First-principles data

tantalum digermanide (P6_222, hexagonal), (11-20) facet / r2SCAN meta-GGA / surface energy per unit area 1.62 J m-2
dinickel orthosilicate (Fd-3m, cubic), temperature: 300 / r2SCAN+U / Γ_4ph/Γ_total of heat-carrying phonons at 300 K (r2SCAN+U, BTE) 2.7 % / r2SCAN+U BTE phonon MFP at 50% thermal conductivity accumulation at 300 K 122.9 nm
ordered Cd0.5Zn0.5O (Pmc2_1, orthorhombic), temperature: 300 / Boltzmann equation in r2SCAN / average κL (r2SCAN, 300 K) 11.1 W/m·K / κ_lat along the lowest-conductivity axis (T = 300 K, BTE, r²SCAN) 8.50 W/m·K / highest-to-lowest directional ratio of lattice thermal conductivity κl at 300 K obtained by solving the BTE with r2SCAN force constants 1.56 / mean phonon Γ/ω at 300 K (r2SCAN BTE) 1.14 % / coherence fraction κC/(κP + κC) at 300 K from r2SCAN BTE calculations 1.10 %
CsGaP2 (P2_1, monoclinic), temperature: 900, bands: hse06, carriers: electrons, doping: 19 / AMSET without the carriers' screening of phonons (r2SCAN's bands fitted to HSE06's, with spin-orbit coupling) / S (AMSET, ne = 10¹⁹ cm⁻³, T = 900 K) -501 μV K⁻¹ / maximum n-type power factor at 900 K (AMSET) 15.0 μW/(cm K²) / n-type PF_max at 900 K (AMSET, best axis) 18.5 μW/(cm K²) / best-to-worst-axis S²σ ratio at 900 K from AMSET, at the electron concentration that maximizes the best-axis S²σ 1.7 / peak n-type ZT at 900 K with an assumed lattice thermal conductivity 0.87
Pd5Au2O8 (P21/c), (100) surface / DFT (PBEsol) / vacuum work function 5.88 eV
NaLiSrMgF6 (P21) / r2SCAN meta-GGA / bulk modulus 62 GPa
ZrZnPN (P3m1, trigonal) / r2SCANh / theoretical Eg (direct) 1.61 eV / theoretical fundamental gap including spin–orbit effects 0.60 eV / density 5.37 g/cm^3 / energy relative to competing phases 148 meV per atom
chalcopyrite GaAlAs2 (I-42d) / HSEsol / theoretical electronic band gap 1.97 eV
K2AgAu (Cmcm, orthorhombic) / r2SCAN+rVV10, for the best-conducting or the mean polarisation / energy of the lowest-lying plasmon mode for the most conducting or the mean polarization 3.63 eV
β-tantalum heminitride, spin-orbit: if heavy / Ziman's formula (on r2SCAN's electron-phonon coupling, with PBEsol's spin-orbit correction) / temperature coefficient of the phonon-limited resistivity at 300 K (r2SCAN, with any spin-orbit correction) 0.371 % per K
WRu6Ir (P-6m2, hexagonal) / r2SCAN meta-GGA / shear elastic modulus 211 GPa / Young's modulus 525 GPa
Na3C4S (Immm) / anisotropic Eliashberg theory in r2SCAN / anisotropic Eliashberg Tc (r2SCAN) 8.9 K
ordered ZnSe0.75S0.25 (P-43m, cubic) / r2SCANh / optical permittivity ε_opt 5.82 / frequency of the lowest Γ-point optical mode 76 1/cm / top of the phonon spectrum at Γ with the LO–TO correction applied 309 1/cm
La2MgTe4 (I-4m2, tetragonal), temperature: 300 / Boltzmann equation in PET-MAD, on a structure that the potential relaxed and DFT didn't / MLIP-BTE fraction of phonon thermal conductivity arising from intermode tunneling at 300 K 2.00 % / MLIP-BTE ratio of four-phonon to total scattering for heat-conducting modes at T = 300 K 9.0 % / phonon mean-free-path at a normalised accumulated thermal conductivity of 0.5 at 300 K (Peierls–Boltzmann equation, ML interatomic potential) 27.3 nm / aa component of the lattice thermal conductivity tensor at 300 K (phonon Boltzmann equation, ML interatomic potential) 3.59 W/m·K / lattice contribution to the thermal conductivity along b at 300 K (Boltzmann transport, ML interatomic potential) 3.59 W/m·K / MLIP-based BTE lattice thermal conductivity along c at 300 K 2.16 W/m·K
Bi2Ge2Te5 (P-3m1, trigonal) / r2SCAN meta-GGA / magnetic moment per atom 0.00 Bohr magnetons per atom
Ba2Sn (C2/m, monoclinic) / HSE06 hybrid DFT / theoretical electronic band gap 0.00 eV
Na2AgCu3O6 (C2/m, monoclinic) / r2SCAN+U, from the elastic constants / compressional wave speed in the polycrystal 4.45 km/s / vt (polycrystal) 2.33 km/s / Debye characteristic temperature from elastic data 308 K
MgFe2PdO6 (R3, rhombohedral) / r2SCAN+U / maximum local magnetic moment 3.93 μB / magnetisation μ0M 0.00 T / energy by which FM order is favored over the best competing order -158 meV per magnetic atom
Mg6Si4C4O7 (P-3m1, trigonal) / DFT (PBEsol) / atomic volume 9.7 Å³/atom
Ba3O (P63/mcm) / r2SCAN+rVV10 / density 4.18 g/cm^3 / energy relative to competing phases 62 meV per atom / cohesive energy (E_coh) 3.74 eV per atom / density of states at the Fermi level 0.84 per eV per atom
delafossite silver aluminium oxide (R-3m, rhombohedral), temperature: 300, carriers: electrons, doping: 19 / r2SCAN's bands with HSE06's correction to the gap (with spin-orbit coupling) / theoretical fundamental gap including spin–orbit effects 2.83 eV; vs experiment: band gap 3.2 eV (3-layer polytype, powder, diffuse reflectance)
Tl2CdZrSe4 (I-42m) / r2SCAN+rVV10 / formation enthalpy -0.89 eV per atom
TbCoC2 (Amm2, orthorhombic) / r2SCAN meta-GGA / minimum over directions of the r2SCAN phonon-limited resistivity ρ at 300 K 47.69 μΩ·cm / ρ_max/ρ_min over crystal directions in r2SCAN 1.39 / Ziman resistivity ρe-ph at T = 77 K (r²SCAN) 5.04 μΩ·cm / temperature coefficient of resistivity (TCR) due to electron-phonon scattering at 300 K 0.446 % per K / Drude relaxation time at 300 K (r2SCAN) 19.2 fs / unscreened plasma frequency ωp from the r²SCAN functional 2.15 eV
ordered Ge0.5Si0.5 (P2_1, monoclinic) / r2SCAN meta-GGA / atomic volume 21.4 Å³/atom